Simulation summary

crystal & symmetry & system & method & remark & result & expt. \\
\hline
wurtzite SiGe & - & - & GLLB-SC & - & computed band-gap energy 0.8 eV & Si0.5Ge0.5 (alloy, amorphous): optical gap = 1.43 eV (film, hydrogenated a-Si,Ge:H, about 50 at.% Ge, magnetron sputtered, Tauc plot) \\
Zr$_{2}$PtZn & P4mm & - & SevenNet-l3i5 (machine-learned potential) & - & G$_{H}$ 32.19 GPa; Young's modulus (Voigt–Reuss–Hill average) 89.30 GPa; C$_{11}$ 160.1 GPa; C$_{12}$ 117.7 GPa; C$_{13}$ 121.6 GPa; C$_{33}$ 147.4 GPa & - \\
GaAl$_{2}$P$_{3}$(010) surface & Imm2 & 17.4 Å thick film & PBE & - & ionization potential (IP) 5.5 eV & - \\
TaNbSb$_{2}$(010) surface & Imm2 & 11.1 Å thick film & r²SCAN & - & E$_{vac}$ − E$_{F}$ 4.6 eV & - \\
ecandrewsite (ZnTiO$_{3}$) & - & Sb$_\text{Ti}$, substituted fraction x = 1/8 & r²SCAN & - & computed maximum gap around the Fermi energy 3.331 eV; computed energy separation between the highest filled and lowest empty states 0.069 eV & undoped ZnTiO3 (R-3): band gap = 3.1 eV \\
orthorhombic SnSe & Pnma & two-dimensional structure, 2 ML & LDA & - & ionization potential (IP) 4.6 eV & SnSe (orthorhombic (GeS-type, Pnma)): ionisation energy = 4.92 eV ((100) face, XPS secondary cut-off) \\
CoFe & P2$_{1}$/m & - & PBE & - & unit cell dimension a 2.470 Å; lattice constant b 4.014 Å; lattice constant c 4.703 Å; theoretical density 8.314 g/cm³; mean NN distance 2.431 Å; β (conventional cell) 100.5 deg & CoFe (wairauite, Pm-3m): density = 8.2 g/cm³ \\
GeNiSi(110) surface & F$\bar{4}$3m & 5.9 Å thick film & PBEsol & - & E$_{vac}$ − E$_{F}$ 4.9 eV & - \\
beta-TaNO(010) surface & - & 10.1 Å thick film & HSE06@PBE & - & conduction band minimum below the vacuum level 2.2 eV & - \\
In2AlAs2Sb & Imm2 & (010) surface, 8.6 Å film & HSE06 & - & computed band-gap energy 1.3 eV & - \\
Hf$_{5}$Zr$_{3}$C$_{2}$N$_{6}$ & Pm & - & PET-OMAD-S (machine-learned potential) & - & G$_{H}$ 151.7 GPa; Young's modulus (Voigt–Reuss–Hill average) 377.6 GPa; largest normal-mode wavenumber at the simulation cell's Brillouin-zone center 640.2 1/cm; excess enthalpy over a mechanical mixture of R$\bar{3}$m Hf$_{4}$CN$_{3}$ and R$\bar{3}$m Zr$_{4}$CN$_{3}$ 0.887 meV per atom; Poisson's ratio (Voigt–Reuss–Hill average) 0.244; longitudinal acoustic velocity (polycrystalline average) 6.311 km s⁻¹ & - \\
Sc$_{4}$InN$_{5}$ & C2/m & - & PET-OMat-S (machine-learned potential) & - & mean atomic volume 12 A^3/atom & - \\
Al2PSb & Cm & (010) surface, 4.1 Å film & PBE & - & ionization potential (IP) 5.5 eV & - \\
stishovite (SiO$_{2}$) & P4$_{2}$/mnm & (001) facet, 8.1 Å thick film & HSE06@PBE & - & computed band-gap energy 4.4 eV & bulk SiO2 (P42/mnm): optical gap = 8.75 eV (single crystal, 290 K, optical absorption threshold) \\
PdNiSi$_{2}$ & P2$_{1}$ & - & PET-OMat-S (machine-learned potential) & - & K$_{0}$ 157 GPa & - \\
Ga$_{2}$Al$_{2}$PAs$_{3}$ & P1 & - & PBEsol & - & unit cell dimension a 3.973 Å; lattice constant b 6.874 Å; lattice constant c 6.875 Å & - \\
Cd2ZnSeTe2 & P3m1 & - & PBE+D4 & - & computed maximum gap around the Fermi energy 0.406 eV; computed energy separation between the highest filled and lowest empty states 0.406 eV & - \\
LaBi$_{2}$FeO$_{6}$ & R3 & v$_\text{O}^{×}$ (4-fold site), simulation box of 30 atoms & PBEsol & - & average displacement of first-nearest-neighbor atoms away from the defect site -0.036 Å; greatest distance moved by any host atom 0.763 Å & - \\
Hf$_{2}$ZrSe$_{6}$ & C2/m & two-dimensional structure, thickness 1 layer & PBE+D3(BJ) & - & ionization potential (IP) 5.5 eV & - \\
TiW(100) surface & Cmmm & 9.4 Å thick film & PBE & - & E$_{vac}$ − E$_{F}$ 3.6 eV & - \\
reidite (ZrSiO$_{4}$) & - & (001) facet, 5.3 Å thick film & RPBE & doubtful: it includes the strain energy of another functional's geometry & γ$_{surf}$ 0.7 J/m² & - \\
LuScO$_{2}$Br$_{2}$ & P4mm & two-dimensional structure, thickness 1 layer & PBE+D3(BJ) & - & cleavage energy E$_{cl}$ 0.3 J/m² & - \\
L11 NiCu(10$\bar{1}$0) surface & R$\bar{3}$m & 5.1 Å thick film & PBE & - & mean NN distance 2.448 Å; vertical distance between the film's topmost and bottommost nuclei 4.295 Å; min. internuclear distance 2.394 Å & - \\
CoCuAl & F-43m & - & r²SCAN & - & density of states within about 0.4 eV of the Fermi energy 1.027 states/eV per atom; spin polarization ratio near the Fermi energy -61.15 % & - \\